Experiment gives K2Te (Fm-3m) at ambient pressure a volume of 46.50 Å³/atom (diffraction). DFT (r2SCAN) gives antifluorite K2Te (at a pressure of 4 GPa) a volume of 38.0 Å³ per atom.
Experiment gives NiTa2O6 (P42/mnm) a volume of 11.33 Å³/atom (diffraction). MACE-MPA-0 (machine-learned potential) gives the nickel tantalum oxide NiTa2O6 (No. 136) a volume of 11.7 Å³ per atom.
DFT (LDA) predicts that cubic perovskite CdCsF3 has a volume of 16.8 Å³ per atom.
Stillinger-Weber (force field) predicts that S2Se2TeZn5 (No. 160) (biaxially strained by +0.8% in the (10-10) plane) has a volume of 23.2 Å³ per atom.
EAM (force field) gives the W-Mo compound W7Mo (No. 12) (biaxially strained by -1.2% in the (001) plane) a volume of 15.6 Å³ per atom.
DFT-PBE predicts that ScGa2AlN4 (P-42m) has a volume of 12.2 Å³ per atom.
PET-OMAD-S (machine-learned potential) predicts that the scandium indium gallium oxide ScInGa2O6 (No. 146) has a volume of 10.8 Å³ per atom.
DFT-PBEsol predicts that the magnesium zinc oxide MgZn2O3 (No. 44) (biaxially strained by +0.8% in the (001) plane) has a volume of 11.8 Å³ per atom.